DFT results

Pt2SeS (P4/mmm); hybrid DFT (HSE06); near-Fermi-level density of states (DOS, window half-width ≈ 0.2 eV): 0.356 states/eV per atom; mean magnitude of the group velocity on the Fermi surface: 14.66 10⁵ m/s
hexagonal CsRbNaAs (P6$_3$mc, No. 186); DFT (r2SCAN); conduction-band effective mass: 0.16 mₑ
tetragonal TiZnPt$_{10}$P$_2$ (I4/mmm, No. 139); DFT-PBEsol; theoretical bandgap: 0.00 eV
triclinic C$_8$H$_{26}$Al$_2$N$_4$ (P$\bar{1}$, No. 2), at a pressure of 1.5 GPa; r2SCAN+D3(BJ) (remark: doubtful: the cell isn't fully relaxed); direction-averaged hole mass m$_h$ (harmonic mean): 3.005 mₑ
trigonal Cd$_2$TeCl$_2$ (P$\bar{3}$m1, No. 164); r2SCAN+D3(BJ); shear modulus (VRH average): 16.15 GPa; VRH Young's modulus: 41.44 GPa; C$_{11}$: 71.87 GPa; C$_{12}$: 28.86 GPa; C$_{13}$: 19.65 GPa
monoclinic C$_{10}$H$_6$In$_2$F$_4$N$_4$ (C2/m, No. 12); r2SCAN+D3(BJ); E$_{form}$: -0.32 eV atom⁻¹
tetragonal ordered SrAu$_5$Al$_{0.5}$Ga$_{0.5}$ (P$\bar{4}$m2, No. 115), uniaxial [001] strain of -3%, laterally clamped; DFT (r2SCAN); near-Fermi-level density of states (DOS, window half-width ≈ 0.4 eV): 0.312 states/eV per atom; σ (uniaxial, tension positive): -6.514 GPa
Au2C3S3 (P-1); WC; theoretical bandgap: 0.00 eV
monoclinic CsRbAgAs (P2$_1$/m, No. 11), lattice parameters set to CsRbAgSb values; hybrid DFT (HSE06) (remark: doubtful); direction-averaged hole mass m$_h$ (harmonic mean): 2.225 mₑ
monoclinic PdNi$_2$ (C2/m, No. 12), lattice parameters set to CoNi$_2$ values; DFT (r2SCAN); near-Fermi-level density of states (DOS, window half-width ≈ 0.2 eV): 1.103 states/eV per atom; spin polarisation in the vicinity of the Fermi level: -79.36 %; largest local spin magnetic moment μ$_{spin}$: 0.768 μ_B
orthorhombic CdSn$_3$Zn$_2$O$_6$ (Cmm2, No. 35); vdW-DF-cx (remark: doubtful: it includes the strain energy of another functional's geometry); E$_{form}$: -1.14 eV atom⁻¹
cubic NiAgAs (F$\bar{4}$3m, No. 216); WC; V/N: 16.1 Å^3/atom
orthorhombic CsMg$_3$CdSb$_3$ (Pmm2, No. 25); MACE-MPA-0 (machine-learned potential); lowest q = 0 optical phonon frequency ν$_{opt}$ (minus sign if imaginary): 34.43 cm^-1
rhombohedral ZnBi$_2$Te (R3m, No. 160); PET-OMAD-S+D3(BJ) (machine-learned potential) (remark: without LO-TO splitting); highest-frequency Γ mode without LO–TO splitting: 186 cm^-1
tetragonal CaIn$_2$Sb (P4/mmm, No. 123); r2SCAN+rVV10+SOC; near-Fermi-level density of states (DOS, window half-width ≈ 0.2 eV): 0.394 states/eV per atom
CBr3F (Pnma), at 4.5 GPa; HSE06+D3(BJ); theoretical minimum direct band gap: 4.671 eV; direction-averaged hole mass m$_h$ (harmonic mean): 1.623 mₑ
trigonal MnCo$_3$Ga$_2$ (P$\bar{3}$m1, No. 164); DFT (r2SCAN); lattice constant a: 4.027 angstrom; lattice parameter c: 9.897 angstrom; ρ: 8.871 g/cm3; mean NN distance: 2.433 angstrom; d$_{min}$(Co–first shell): 2.407 angstrom; maximum distance from Co to its first-shell neighbors: 2.842 angstrom
monoclinic CoNi$_7$Si$_2$Ge$_2$ (Pm, No. 6), -1% equibiaxial strain in (010); DFT (r2SCAN); theoretical bandgap: 0.00 eV
triclinic C$_{20}$H$_{10}$N$_4$O$_2$ (P$\bar{1}$, No. 2); r2SCAN+D3(BJ); V/N: 9.8 Å^3/atom [lab value: volume = 10.30 Å³/atom (296 K, diffraction)]
monoclinic Cr$_2$ZrS$_4$ (C2/m, No. 12), ferromagnetic; hybrid DFT (HSE06); largest local spin magnetic moment μ$_{spin}$: 3.414 μ_B
cubic NbPd$_7$ (Fm$\bar{3}$m, No. 225), at a pressure of 3 GPa; optPBE-vdW; VRH Poisson's ratio: 0.332; longitudinal acoustic velocity (polycrystalline average): 5.074 km/s; v$_t$ (polycrystal): 2.544 km/s; elastic Debye temperature θ$_D$: 341.7 K
C6H14N4O6 (P21/c), +4.5% biaxial strain in the (100) plane; r2SCANh; theoretical minimum direct band gap: 4.460 eV
tetragonal MnCu$_4$ZnGaSn (P4/mmm, No. 123); DFT (LDA); magnetization M: 0.43 μB per atom
MoZrNbN2 (R3m); DFT-PBEsol; near-Fermi-level density of states (DOS, window half-width ≈ 0.2 eV): 0.408 states/eV per atom
monoclinic CoNi$_5$ (P2/m, No. 10), +0.5% equibiaxial strain in (100); SOGGA11; near-Fermi-level density of states (DOS, window half-width ≈ 0.2 eV): 1.659 states/eV per atom; spin polarisation in the vicinity of the Fermi level: -77.88 %; largest local spin magnetic moment μ$_{spin}$: 1.763 μ_B; elastic strain energy: -0.703 meV/atom; average in-plane normal stress (+ tensile, − compressive): 1.584 GPa
monoclinic Sc$_3$CoRh$_2$Pt$_6$ (C2/m, No. 12), -3.6% equibiaxial strain in (001); DFT-PBEsol; magnetization M: 0.11 μB per atom
tetragonal CrZn (P4/mmm, No. 123); RPA@PBEsol (remark: not the ground state; doubtful: it includes the strain energy of another functional's geometry); E$_{form}$: 0.18 eV atom⁻¹
Ti4SnC2Se (P-6m2), at 5 GPa; TM; V/N: 13.6 Å^3/atom
monoclinic Hf$_3$Ta$_2$N$_5$ (C2/m, No. 12), (001) plane strained biaxially by +3.6%, remaining dimensions unchanged; DFT (r2SCAN); mean NN distance: 2.230 angstrom; d$_{min}$(Ta–first shell): 2.231 angstrom; maximum distance from Ta to its first-shell neighbors: 2.409 angstrom
tetragonal V$_3$WFe$_2$ (P4/mmm, No. 123), lattice parameters set to Ta$_3$WFe$_2$ values; DFT (r2SCAN) (remark: doubtful); near-Fermi-level density of states (DOS, window half-width ≈ 0.2 eV): 0.645 states/eV per atom; spin polarisation in the vicinity of the Fermi level: 27.01 %; largest local spin magnetic moment μ$_{spin}$: 2.845 μ_B
tetragonal Cr$_4$Mg (I4/m, No. 87); LAK (remark: doubtful: it includes the strain energy of another functional's geometry); E$_{form}$: 0.80 eV atom⁻¹
orthorhombic V$_4$CoNi$_3$Si$_4$ (Pmm2, No. 25); hybrid DFT (HSE06); V/N: 13.2 Å^3/atom